DFT results

[DFT-PBEsol] Mo4SSe7 (Cm), sheet, 2 layers (remark: doubtful): electron affinity = 3.96 eV
[PBE+D3] Al2PAs (R3m), (11-20) surface, 7.9 Å film (remark: doubtful: it includes the strain energy of another functional's geometry): surface energy = 0.98 J/m2
[DFT-PBEsol] (111)-oriented NiSi2 surface (Fm-3m), t_film = 12.4 Å: surface energy = 1.20 J/m2
[PBEsol+D3(BJ)] Cd2HgCl6 (C2/m), 2D form, 2L: electron affinity = 4.94 eV
[DFT-PBE] Nb8CN7 (P-3m1), neutral boron interstitial (B_i), 32-atom host supercell: largest shift of a host atom = 0.398 Å
[DFT-PBE] SrRuO3 (I4/mcm): volume = 12.4 Å³/atom; vs experimental value: SrRuO3 (Pnma): volume 12.08 Å³/atom (diffraction)
[PET-MAD-S 1.6 (machine-learned potential)] Sc2GaN3 (Cmc21), cadmium replacing scandium (Cd_Sc), substituted fraction x = 1/12: substitution energy = 5.35 eV
[DFT-PBEsol] MgCd2TeS2 (Cc) (remark: doubtful: it relaxed to a cell whose proportions differ from the given one's by over 8%): energy of formation = -0.75 eV/atom
[PBE+D3(BJ)] TiPt2S2Se4 (P3m1), neutral titanium on the platinum site (Ti_Pt) (next to 3 S and 3 Se), 36-atom host supercell: mean outward shift of the defect site's first shell of neighbours = 0.047 Å, largest shift of a host atom = 0.098 Å
[DFT-PBEsol] (001)-oriented γ-Fe surface, t_film = 14.0 Å (remark: not the ground state; doubtful: it includes the strain energy of another functional's geometry): surface energy = 3.58 J/m2; vs experimental value: Fe (γ, Fm-3m): mean surface energy 2.1 J/m² (polycrystal)
[MACE-MPA-0+D3(BJ) (machine-learned potential)] HfPtS2Se2 (Pm) (remark: without LO-TO splitting): top optical phonon = 314 cm-1
[DFT (r2SCAN)] rock-salt PbTe (Fm-3m): volume = 34.7 Å³/atom; vs experimental value: volume 33.73 Å³/atom (diffraction)
[RPBE] (010)-oriented MgZnO2 surface (C2/m), t_film = 4.5 Å: electron affinity = 3.51 eV
[DFT-PBEsol] (10-10)-oriented VMoN2 surface (P-3m1), t_film = 7.2 Å: density of states within about 0.2 eV of the Fermi level = 0.638 states/eV per atom
[DFT (LDA)] HfTiN2 (C2/m), (010) surface, 13.9 Å film (remark: doubtful: it includes the strain energy of another functional's geometry): surface energy = 3.27 J/m2
[MACE-MPA-0 (machine-learned potential)] AlInO3 (R3c): lowest optical phonon at the zone centre (negative if imaginary) = 139.5 cm⁻¹
[CHGNet 0.3.0 (machine-learned potential)] wurtzite HgTe (P63mc), (10-10) surface, 4.0 Å film: surface energy = 0.02 J/m2
[DFT-PBE] Ta2Si (I4/mcm), neutral H interstitial, 24-atom cell: density of states within about 0.4 eV of the Fermi level = 0.550 states/eV per atom
[PBE+D3(BJ)] 4H-SnS2 (P63mc), sheet, 2 layers: mean distance to the nearest neighbour = 2.580 Å, height between the outermost atoms = 8.820 Å, mean spacing of the layers = 5.857 Å
[r2SCAN+SOC] PbGeSi6C6Sn2 (Pm), 2D form, 1L (remark: doubtful): work function = 3.87 eV
[DFT-PBE] NbWTe4 (Pmn21), sheet, 1 layer: density of states within about 0.2 eV of the Fermi level = 0.255 states/eV per atom
[DFT (r2SCAN)] HfZr2TiSi4 (Pm): lattice constant a = 5.226 Å, lattice constant b = 3.745 Å, lattice constant c = 6.868 Å
[DFT (LDA)] Ti2IrPtSi4 (Pm), hafnium replacing titanium (Hf_Ti) (site 1 of 2), ε_biaxial = +1.5%, strain plane (100) in the ordered-cell basis, Hf doping level 12.5%: lattice constant a = 5.022 Å, lattice constant b = 3.988 Å, lattice constant c = 5.664 Å, mean distance from the doped site to its 11 nearest neighbours = 2.829 Å, change in volume per atom = 0.802 %
[DFT-PBE] CsPbBr3 (I4/mcm): volume = 42.1 Å³/atom; vs experimental value: CsPbBr3 (Pnma): volume 39.83 Å³/atom (diffraction)
[DFT-PBEsol] PbCrO4 (Cmmm), (010) surface, 6.7 Å film: net moment = 0.31 μB/atom
[HSE06@PBE] (10-10)-oriented wurtzite CdS surface (P63mc), t_film = 3.6 Å: electron affinity = 3.58 eV; vs experimental value: CdS (P63mc): electron affinity 4.5 eV (n-type)
[PBE+D4] zinc-blende ZnSe (F-43m), (110) surface, 4.0 Å film: electron affinity = 3.29 eV; vs experimental value: electron affinity 4.12 eV ((110) face, photoemission ionisation energy minus band gap)
[DFT-PBE] B1 ScN: shear modulus (Hill average) = 155.3 GPa, Young's modulus (Hill average) = 369.6 GPa, elastic constant C11 = 385.2 GPa, elastic constant C12 = 105.6 GPa, elastic constant C44 = 166.5 GPa, Poisson's ratio (Hill average) = 0.190
[DFT-PBEsol] NiGe, (001) thin film, ~12 Å thick, outermost Ge replaced by Si: density of states within about 0.2 eV of the Fermi level = 0.427 states/eV per atom
[DFT-PBE] CaPbF4 (P21/m): computed smallest direct gap = 5.031 eV
[PBE+D3(BJ)] Bi2Sb2SeS3Te2 (Pm), 2D form, 2L: hole mass (harmonic mean over directions) = 0.516 m_e
[DFT-PBEsol] Co4SiGe3 (Im-3m): net moment = 0.31 μB/atom